[r²SCAN] AsI3 (arsenic(III) iodide) [R-3]: formation energy from the elements = -0.21 eV atom⁻¹ [experiment: formation enthalpy -14 kcal/mol]
[MS2] α-cobalt(II) orthosilicate: theoretical minimum direct energy gap = 1.72 eV
[PET-OMATPES (a learned potential that was trained on r²SCAN), at its own relaxed structure and not DFT's] pyrite-type ruthenium disulphide: formation energy from the elements = -0.68 eV atom⁻¹ [experiment: formation enthalpy -206 kJ/mol]
[HSE06] α-tin(II) sulfide: theoretical minimum direct energy gap = 1.69 eV [experiment: smallest direct gap 1.3 eV (alpha-SnS, orthorhombic Pnma, single crystal, 300 K, spectroscopic ellipsometry)]
[RPBE] iridarsenite (iridium diarsenide) [P21/c]: unit-cell edge length a = 6.169 angstrom, b-axis length = 6.174 angstrom, c lattice constant = 6.272 angstrom, lattice parameter β = 112.94 ° [experiment: a = 6.055, b = 6.072, c = 6.159 Å (powder, on the paper's own axes)]
[BLYP] AlB2-type chromium diboride: longitudinal sound velocity = 9.31 km/s, transverse speed of sound = 5.64 km/s, Θ_D = 917 K [experiment: Debye temperature 726 K]
[r²SCAN+D3] rutile zinc difluoride [P42/mnm]: highest vibrational frequency at Γ including longitudinal-transverse optical splitting = 528 cm^-1
[HSEsol] ZrSi2 [Cmcm]: K_0 = 143 GPa
[revPBE] alpha-strontium aluminate: unit-cell edge length a = 5.246 angstrom, b-axis length = 9.000 angstrom, c lattice constant = 8.629 angstrom, lattice parameter β = 93.53 ° [experiment: a = 8.447, b = 8.816, c = 5.163 Å (diffraction, on the paper's own axes)]
[HSE06] B1 samarium monotelluride, explicit 4f valence electrons: Θ_D = 189 K [experiment: Debye temperature 151 K (NaCl type, 298 K, diffraction, X-ray Debye-Waller factors)]
[PBE] spinel trinickel tetrasulfide: formation energy from the elements = -0.39 eV atom⁻¹ [experiment: formation enthalpy -301.2 kJ/mol, or -0.446 eV/atom (298 K)]
[PET-OMat, harmonic, on a structure that the potential relaxed and DFT didn't] rocksalt cobalt monoxide [Fm-3m]: ω_TO(Γ) = 281 cm^-1 [experiment: zone-centre TO phonon 349 cm⁻¹ (infrared)]
[rVV10] BaS2Sn [P21/c]: unit-cell edge length a = 6.171 angstrom, b-axis length = 12.342 angstrom, c lattice constant = 6.312 angstrom, lattice parameter β = 95.75 ° [experiment: a = 6.092, b = 12.162, c = 6.246 Å (monoclinic, P21/c setting, powder XRD, on the paper's own axes)]
[PBE] ZrSiS (zirconium silicon sulfide) [P4/nmm]: modulus of elasticity in shear (isotropic) = 87.8 GPa, polycrystalline elastic modulus E = 214 GPa, Poisson coefficient ν in the isotropic approximation = 0.218, elastic constant C11 = 256 GPa, elastic constant C12 = 72.1 GPa, elastic constant C13 = 77.2 GPa
[PBE] BiPS4 (bismuth thiophosphate) [Ibca]: theoretical bandgap = 1.50 eV
[rev-vdW-DF2] chalcopyrite copper indium sulfide: formation energy from the elements = -0.52 eV atom⁻¹ [experiment: formation enthalpy -0.5744 eV/atom]